Simulation summary

Calculations on a neutral vacancy on the sulfur sublattice (next to 1 Cd and 3 Zn) in ordered Cd0.5Zn0.5S in P3m1, trigonal (32-atom simulation cell, with respect to the elemental phases) with DFT-PBEsol yield a formation energy of 3.33 eV. Calculations on the (11-20) surface of Ca2SeTe in R-3m (6.5 Å film) with DFT-PBE yield a mean distance to the nearest neighbour of 2.999 Å, a distance between the film's outermost nuclei of 4.734 Å and a shortest distance between two atoms of 2.924 Å. Calculations on a sheet of orthorhombic GeS in Pnma (3 layers) with HSE06@PBE yield an ionization energy of 5.27 eV. As measured, GeS (orthorhombic layered, Pnma) has an ionisation energy of 5.74 eV (XPS). With DFT-PBE, we obtain for ordered VMo0.5W0.5O4 in P1, triclinic a volume of 10.3 Å³/atom. With PET-OMat-S (machine-learned potential), we obtain for Fe in Fm-3m, cubic a longitudinal speed of sound in a polycrystal of 5.190 km/s, a transverse speed of sound in a polycrystal of 3.336 km/s and an elastic Debye temperature of 500.8 K. Measurements on Fe (Im-3m) find a longitudinal speed of sound of 5960 m/s and a transverse speed of sound of 3.23 km/s (293 K, isotropic solid). Measurements on Fe (phase not stated) find a Debye temperature of 464 K (calorimetric, from specific heat at very low temperatures). Calculations on a 2D sheet of BrFN2Ti2 in Pmm2, orthorhombic (layer count 1) with PBE+D3(BJ) yield a computed smallest direct gap of 0.603 eV. Calculations on a FeB-type SiTi(001) slab (12.4 Å thick film) with BLYP (remark: doubtful: it includes the strain energy of another functional's geometry) yield a surface energy of 1.92 J/m2. With vdW-DF, we obtain for the (001) surface of C49 HfSi2 in Cmcm (9.1 Å film) (remark: doubtful: it includes the strain energy of another functional's geometry) a surface energy of 1.31 J/m2. Calculations on lithium on the beryllium site in α-quartz BeF2 in P3121, trigonal (11.1% Li-doped) with r2SCANh yield a computed widest gap near the Fermi level of 8.839 eV, a computed gap between filled and empty levels of 0.403 eV, a net spin moment of the cell of 1 μB and a largest spin moment on one atom of 0.266 μB. Calculations on Ge substituting for Al in InGaAlN3 in P3m1 (1 in 4) with DFT-PBE yield a lattice constant a of 3.314 Å, a lattice constant c of 8.188 Å, a mean distance from the doped site to its 4 nearest neighbours of 1.992 Å and a change in volume per atom of 1.799 %. Calculations on rutile VO2 in P42/mnm with DFT (LDA) (remark: doubtful: it includes the strain energy of another functional's geometry) yield a formation energy of -2.82 eV/atom. In experiments on it, the formation enthalpy is -713 kJ/mol (tetragonal). With PBE0@PBE, we obtain for InKS2 in R-3m, rhombohedral a computed band gap of 3.53 eV. Calculations on a GaInO3(11-20) slab in R3c, rhombohedral (7.9 Å thick film) with DFT-PBEsol yield an electron affinity of 5.54 eV. With DFT-r2SCAN, we obtain for Cl substituting for B in AlB2-type HfB2 in P6/mmm (1 in 16) a density of states within about 0.4 eV of the Fermi level of 0.246 states/eV per atom. Calculations on HfMoN2 in P-6m2 with SevenNet-l3i5 (machine-learned potential) yield a shear modulus (Hill average) of 100.8 GPa, a Young's modulus (Hill average) of 273.1 GPa, an elastic constant C11 of 435.8 GPa, an elastic constant C12 of 243.1 GPa, an elastic constant C13 of 234.6 GPa and an elastic constant C33 of 542.0 GPa. Calculations on PdPtGe2 in Pmn21 with DFT-PBE (remark: doubtful: it includes the strain energy of another functional's geometry) yield a formation energy of -0.47 eV/atom. With vdW-DF-cx, we obtain for L12 Fe3Pt a density of states within about 0.2 eV of the Fermi level of 1.075 states/eV per atom, a mean Fermi velocity of 2.937 10⁵ m/s, a spin polarisation near the Fermi level of -65.47 % and a largest spin moment on one atom of 2.685 μB. In the lab, it shows an ordered moment of 2.7 μB (for Fe). With PBE+D3(BJ), we obtain for chlorine on the oxygen site in AgCsO in I4/mmm, tetragonal (1/12 substitution) (remark: doubtful: it includes the strain energy of another functional's geometry) a substitution energy of 1.22 eV. With DFT (LDA), we obtain for an ordered Ge0.5Si0.5O2(001) slab in P21, monoclinic (14.1 Å thick film) a computed smallest direct gap of 2.915 eV. With DFT-PBEsol, we obtain for a GeO8Sn2Zn2(100) slab in C2/m, monoclinic (10.4 Å thick film) a surface energy of 0.28 J/m2. With LDA+SOC, we obtain for an AlB2-type B2Ta(11-20) slab in P6/mmm, hexagonal (9.3 Å thick film) a work function of 5.04 eV. In experiments on B2Ta (P6/mmm), the work function is 4.06 eV (extrapolated to 0 K from linear high-temperature dependence). Calculations on an As3BGa2(11-20) slab in P3m1, trigonal (3.9 Å thick film) with DFT-r2SCAN yield a mean distance to the nearest neighbour of 2.188 Å, a distance between the film's outermost nuclei of 2.668 Å and a shortest distance between two atoms of 1.974 Å. Calculations on Hf2Se4Te2Zr in P3m1, trigonal with r2SCAN+D3(BJ) yield a lattice constant a of 3.815 Å and a lattice constant c of 19.20 Å. With DFT-PBEsol, we obtain for a neutral native silicon interstitial in ISi2Y3 in P-3m1, trigonal (24 atoms/cell) a largest shift of a host atom of 2.298 Å. Calculations on a gamma-N5P3(100) slab (6.5 Å thick film) with DFT-r2SCAN yield a work function of 6.76 eV. Calculations on the (010) surface of mohite (Cu2S3Sn) (16.9 Å thick film) with DFT-PBE yield an ionization energy of 4.78 eV. As measured, Cu2S3Sn (Cc) has an ionisation energy of 5.18 eV (powder, photoemission yield spectroscopy). With PET-OMat-S (machine-learned potential), we obtain for GaBN2 in P3m1 a volume of 8.8 Å³/atom. Calculations on a neutral Se vacancy in a sheet of GaSe (36-atom cell) with DFT-HSE06 (remark: doubtful) yield an electron affinity of 4.51 eV. Calculations on rhombohedral Br3Cr with LDA (VWN) yield a largest spin moment on one atom of 2.811 μB. In the lab, Br3Cr (R-3) shows an ordered moment of 2.83 μB (rhombohedral BiI3 type, for Cr, polarized neutron diffraction). Calculations on a (001) film of NiSi (about 9 Å thick) with DFT-PBEsol yield a density of states within about 0.2 eV of the Fermi level of 0.311 states/eV per atom. With DFT (LDA), we obtain for phosphorus on the oxygen site in calcite-type AlBO3 in R-3c, rhombohedral (4.17% P-doped) a net spin moment of the cell of 1 μB and a largest spin moment on one atom of 0.808 μB. Calculations on a 2D sheet of MoS4Ta with optB86b-vdW yield a work function of 6.12 eV.